crystal, symmetry, system, experiment, theory, remark, result
LuH2O2Cl, P21/m, "(010) surface, 5.2 Å film", -, GGA-PBEsol, -, EA 2.82 eV
Zn2STe, R3m, "neutral missing tellurium atom (site 2 of 2), 32-atom cell", undoped ZnS0.5Te0.5 (alloy): band gap = 2.36 eV, DSH, -, theoretical max. energy gap near E_F 1.429 eV; theoretical energy separation between the highest filled and lowest empty states 1.429 eV
AuCoS2, P63/mmc, "(11-20) surface, 5.0 Å film", -, GGA-PBEsol, -, surface formation energy 0.89 J/m2
H4Pb2CuO4Cl2, P4mm, "Br substituting for Cl (1-fold site), 1 in 4", -, r²SCAN, -, total spin moment m_s of the cell 1.999 μB; maximum site-projected spin moment 0.670 μB
U2MoWB8, Amm2, -, -, PBEsol+SOC, doubtful, maximum site-projected spin moment 0.319 μB
Al3InBr12, C2, -, -, rev-vdW-DF2, -, m_e* 0.71 m₀
TiNb2Si2, P4/mbm, -, -, GGA-PBEsol, -, elastic tensor component C33 323.1 GPa; elastic tensor component C44 150.2 GPa; Poisson's ratio (Voigt–Reuss–Hill average) 0.222; v_L (polycrystal) 7.657 km s⁻¹; polycrystalline transverse sound velocity 4.578 km s⁻¹; elastic Debye temperature θ_D 607.9 K
In3Au2SbP4, Cm, -, -, MACE-MPA-0 (machine-learned potential), -, elastic Debye temperature θ_D 191.9 K
LaInO3, P21/m, "(010) surface plane, 6.1 Å film", -, r²SCAN, -, ionisation energy 5.28 eV
MgHg3ZnTe5, R3m, "(11-20) surface plane, 4.5 Å film", -, WC, -, theoretical smallest direct gap 2.021 eV
Ge7Si5C2, R3m, "Ga substituting for Ge (site 7 of 7), 1 in 21", -, GGA-PBEsol, -, substitution energy 0.21 eV
ZrWMoS6, -, "neutral molybdenum antisite on the sulfur site (next to 2 Mo and 1 W) in a sheet, 27-atom cell", -, mBEEF, -, theoretical energy separation between the highest filled and lowest empty states 0.091 eV
Ti4N2PSb, P-6m2, "neutral titanium antisite on the antimony site, 32-atom cell, from the pure elements", -, r²SCAN, -, ΔE_f 0.43 eV
Ba2CuO4, I4/mmm, "(001) surface plane, 6.4 Å film", -, r2SCAN+D3(BJ)-ATM, -, work function 3.23 eV
Ta2NbVN4, P-6m2, "carbon-for-nitrogen substitution (next to 3 Ta and 3 V), 1 in 16", -, GGA-PBEsol, -, substitution energy 1.87 eV
InTaO4, Pnc2, "neutral tantalum antisite on the indium site, 24-atom cell", -, r²SCAN, -, average outward displacement of the defect's nearest neighbors -0.101 Å; maximum change in position of a host atom 0.166 Å
HfRu3C, Pm-3m, "phosphorus-for-carbon substitution, 1 in 8", -, HSE, doubtful: it includes the strain energy of another functional's geometry, substitution energy 1.00 eV
V7Ru5, Cmmm, "(010) surface plane, 18.9 Å film", -, HSE, -, theoretical energy band gap 0.00 eV
Ta2O5, Cmmm, "gadolinium-for-tantalum substitution, 1 in 12", -, GGA-PBEsol, -, total spin moment m_s of the cell 5.002 μB; maximum site-projected spin moment 6.643 μB
NaLi2MoO3F3, R3, -, -, RPA@r2SCAN, doubtful: it includes the strain energy of another functional's geometry, ΔH_mix relative to Na3MoO3F3 (R3) and Li3MoO3F3 (R3) 6.420 meV atom⁻¹
ScTaGa, P4/nmm, "(001) surface, 14.9 Å film", -, BEEF-vdW, -, work function 3.71 eV
ZnO, R3m, "nitrogen-for-oxygen substitution (site 3 of 4), 25% N", undoped ZnO (P63mc): band gap = 3.4 eV, HSE, "doubtful: a missing or small moment may come from starting with too little spin, or none", theoretical max. energy gap near E_F 1.419 eV; total spin moment m_s of the cell 0.000 μB; maximum site-projected spin moment 0.000 μB
CoNi4Si10, C2/m, "neutral Ni vacancy (site 2 of 2), 45-atom cell, from the pure elements", -, HSE, doubtful: it includes the strain energy of another functional's geometry, ΔE_f 2.85 eV
Sr2PdCu3Sn4, P-4m2, -, -, r²SCAN, -, electronic DOS in a window of about ±0.4 eV centered on the Fermi energy 0.415 states/eV per atom